1. KLaO2 (P4/nmm): hybrid DFT (HSE06) atomic volume 22.5 Å³/atom [experimental value: KLaO2 (R-3m): volume = 18.49 Å³/atom (diffraction)]